Computed values

| Formula | Symmetry | measured | Theory | Result |
|---|---|---|---|---|
| hexagonal Na3P | P6_3/mmc, hexagonal | volume 23.32 Å³/atom (165 K, diffraction) | PBEsol | volume per atom 23 Å³ per atom |
| Al2W3Ti3 | R32, rhombohedral | - | WC | DOS within ~0.2 eV of EF 1.115 states/eV per atom |
| MgZn2Te3 | P3m1 | - | PBEsol | K0 45 GPa |
| β-AgLi | Pm-3m, cubic | - | PBEsol | total EPC strength λ 0.396; electron MFP at room temperature 14.29 nm |
| zinc-blende BeSe | - | band gap 4.2 eV | HSEsol | computed band gap 3.4 eV |
| CuAl2 | Immm, orthorhombic | - | rSCAN | DOS within ~0.2 eV of EF 0.321 states/eV per atom; Fermi-surface average of vF 11.38 10⁵ m/s |
| AlIn2N3 | P3m1, trigonal | - | PBEsol | modulus of rigidity (Hill average) 64.08 GPa; isotropic Young's modulus in the Voigt–Reuss–Hill (VRH) scheme 168.6 GPa; C11 251.2 GPa; C12 102.2 GPa; C13 88.95 GPa |
| ordered CuBr0.25Cl0.75 | P-43m, cubic | - | PBEsol | computed band gap 0.5 eV |